DFT results

## AlWO<sub>4</sub> (space group C2/m, #12), Zn at the Al position (ZnAl), 16.7% Zn-doped
DFT-r2SCAN results
computed largest energy gap near the Fermi level: 0.796 eV
computed electronic gap between occupied and empty levels: 0.796 eV

## BeAg2SiSe4 (space group I-4), Zn substituting for Ag (site 1 of 2), 1 in 10
r2SCAN+rVV10 results
computed largest energy gap near the Fermi level: 1.738 eV
computed electronic gap between occupied and empty levels: 0.000 eV

## Zn<sub>3</sub>CdTe<sub>4</sub> (space group P-4m2, #115), neutral Zn-on-Cd antisite (ZnCd), cell size N<sub>atoms</sub> = 32
optB88-vdW results
computed largest energy gap near the Fermi level: 0.891 eV
computed electronic gap between occupied and empty levels: 0.891 eV

## NbLaBa<sub>2</sub>O<sub>6</sub> (space group P2<sub>1</sub>/c, #14)
DFT-PBEsol results
computed largest energy gap near the Fermi level: 3.130 eV
computed electronic gap between occupied and empty levels: 3.130 eV

## Ag<sub>2</sub>NaCl<sub>3</sub> (space group I4/mmm, #139), Br at the Cl position (BrCl) (next to 5 Ag and 1 Na), 1/15 substitution
DD-RSH-CAM results
computed largest energy gap near the Fermi level: 4.309 eV
computed electronic gap between occupied and empty levels: 4.309 eV

## cation-ordered rock salt NbLi<sub>3</sub>O<sub>4</sub>, Si at the Li position (SiLi), 1/12 substitution
DFT-HSE06 results
computed largest energy gap near the Fermi level: 3.053 eV
computed electronic gap between occupied and empty levels: 1.170 eV
net spin magnetic moment per cell: 1 μB
largest local spin magnetic moment μ<sub>spin</sub>: 0.456 μB

## Bi<sub>2</sub>O<sub>2</sub>Te (space group I4/mmm, #139), Cl at the O position (ClO), 1/10 substitution
DFT-HSE06 results
computed largest energy gap near the Fermi level: 0.514 eV
computed electronic gap between occupied and empty levels: 0.000 eV

## nevskite (BiSe) (space group P-3m1)
HSE06+D3(BJ) results
computed largest energy gap near the Fermi level: 0.222 eV
computed electronic gap between occupied and empty levels: 0.222 eV

## MgSr<sub>2</sub>PoO<sub>6</sub> (space group C2/m, #12), neutral missing O atom (VO) (3-fold site), cell size N<sub>atoms</sub> = 30
r2SCAN+D3(BJ)-ATM results
computed largest energy gap near the Fermi level: 1.251 eV
computed electronic gap between occupied and empty levels: 1.165 eV

## IrRb<sub>3</sub>O<sub>4</sub> (space group I4/mmm, #139), Cl at the O position (ClO), 25% Cl-doped
HISS results
remark: doubtful
computed largest energy gap near the Fermi level: 3.290 eV

## Cd3Hg4ZnS8 (space group Pm)
DFT-HSE06 results
computed largest energy gap near the Fermi level: 1.244 eV
computed electronic gap between occupied and empty levels: 1.244 eV

## SbSeCl (space group R-3m, #166), Sn at the Sb position (SnSb), 1/8 substitution
HSE06+D3(BJ) results
remark: doubtful
computed largest energy gap near the Fermi level: 0.457 eV
net spin magnetic moment per cell: 0.500 μB
largest local spin magnetic moment μ<sub>spin</sub>: 0.143 μB

## NbFrOBr<sub>4</sub> (space group C2, #5)
DFT-HSE06 results
computed largest energy gap near the Fermi level: 2.872 eV
computed electronic gap between occupied and empty levels: 2.872 eV

## wolframite-type MoMgO<sub>4</sub>, Pb at the Mg position (PbMg), 1/4 substitution
mBEEF results
computed largest energy gap near the Fermi level: 1.797 eV
computed electronic gap between occupied and empty levels: 1.797 eV
measured: undoped MoMgO4 (C2/m): band gap 4.97 eV (single crystal, optical absorption edge)

## KCNSe (space group P2<sub>1</sub>/c, #14), Cs at the K position (CsK), 1/8 substitution
rMGGAC results
computed largest energy gap near the Fermi level: 4.856 eV
computed electronic gap between occupied and empty levels: 4.856 eV

## LiH<sub>3</sub>Se<sub>2</sub>O<sub>6</sub> (space group P1, #1), neutral missing H atom (VH) (site 2 of 3), cell size N<sub>atoms</sub> = 72
DD-r2SCANH results
remark: doubtful
computed largest energy gap near the Fermi level: 4.001 eV
measured: undoped LiH3Se2O6 (Pc): optical gap 4.9 eV (single crystal, 298 K, approximate value, optical absorption edge)

## chalcopyrite AgInSe2 (space group I-42d)
LC-ωPBE results
computed largest energy gap near the Fermi level: 5.601 eV
computed electronic gap between occupied and empty levels: 5.601 eV
measured: band gap 1.24 eV (chalcopyrite, direct)

## IrMgNaH<sub>6</sub> (space group F-43m, #216), Ca at the Mg position (CaMg), 1/4 substitution
DFT (LDA) results
computed largest energy gap near the Fermi level: 3.113 eV
computed electronic gap between occupied and empty levels: 3.113 eV

## Sn<sub>5</sub>Mg<sub>3</sub>O<sub>8</sub> (space group Pm, #6)
TASK results
computed largest energy gap near the Fermi level: 1.574 eV
computed electronic gap between occupied and empty levels: 1.574 eV

## Al<sub>5</sub>In<sub>2</sub>P<sub>2</sub>As<sub>5</sub> (space group Cm, #8), neutral P-on-As antisite (PAs) (site 3 of 5), cell size N<sub>atoms</sub> = 42
SCAN+rVV10 results
computed largest energy gap near the Fermi level: 1.317 eV
computed electronic gap between occupied and empty levels: 1.317 eV

## Al<sub>5</sub>Ga<sub>2</sub>P<sub>5</sub>As<sub>2</sub> (space group Cm, #8), Cd at the Ga position (CdGa) (next to 3 As and 1 P), 16.7% Cd-doped
optB88-vdW results
computed largest energy gap near the Fermi level: 1.177 eV
computed electronic gap between occupied and empty levels: 0.000 eV

## fergusonite NbYO<sub>4</sub> (space group C2/c, #15), Si at the Nb position (SiNb), 1/4 substitution
AM05 results
computed largest energy gap near the Fermi level: 3.452 eV
computed electronic gap between occupied and empty levels: 0.000 eV
measured: undoped NbYO4 (C2/c): band gap 4.4 eV (transmittance)

## Pb<sub>7</sub>Se<sub>4</sub>Te<sub>3</sub> (space group Cm, #8), neutral Te self-interstitial (Te<sub>i</sub>), cell size N<sub>atoms</sub> = 42
DFT-HSE06 results
computed largest energy gap near the Fermi level: 0.760 eV
computed electronic gap between occupied and empty levels: 0.760 eV

## ullmannite-type BiIrSe, Pb at the Bi position (PbBi), 1/8 substitution
r2SCAN+rVV10 results
computed largest energy gap near the Fermi level: 0.640 eV
computed electronic gap between occupied and empty levels: 0.000 eV

## SrCaMgPSb (space group Cc), neutral Sr-on-Mg antisite, 30-atom cell
MS2 results
computed largest energy gap near the Fermi level: 1.184 eV
computed electronic gap between occupied and empty levels: 1.184 eV

## Ag<sub>2</sub>CsBr<sub>3</sub> (space group Cmcm, #63)
HSE06@PBE results
computed largest energy gap near the Fermi level: 3.322 eV
computed electronic gap between occupied and empty levels: 3.322 eV

## Li2CdSiO4 (space group Pmn21)
DFT-HSE06 results
computed largest energy gap near the Fermi level: 4.541 eV
computed electronic gap between occupied and empty levels: 4.541 eV

## 2H β-GaSe
HISS results
computed largest energy gap near the Fermi level: 2.200 eV
computed electronic gap between occupied and empty levels: 2.200 eV
measured: band gap 2.0 eV

## CdPb<sub>2</sub>Te<sub>3</sub> (space group P-3m1, #164), neutral missing Cd atom (VCd), cell size N<sub>atoms</sub> = 24
DFT-HSE06 results
computed largest energy gap near the Fermi level: 0.429 eV

## Hf<sub>4</sub>SSe<sub>7</sub> (space group Pm, #6)
DD-r2SCANH results
computed largest energy gap near the Fermi level: 1.293 eV
computed electronic gap between occupied and empty levels: 1.293 eV

## 3C-SiC (space group F-43m, #216), Cu at the Si position (CuSi), 1/27 substitution
HSE12s results
remark: doubtful: the moment doesn't fit the electron count, so bands are partly filled on this k-mesh
computed largest energy gap near the Fermi level: 0.731 eV
computed electronic gap between occupied and empty levels: 0.000 eV
net spin magnetic moment per cell: 1.25 μB
largest local spin magnetic moment μ<sub>spin</sub>: 0.238 μB
measured: undoped SiC (3C, F-43m): band gap 2.39 eV

## In<sub>2</sub>SeS (space group P2/m, #10)
HSE06+D3(BJ) results
computed largest energy gap near the Fermi level: 1.283 eV
computed electronic gap between occupied and empty levels: 1.283 eV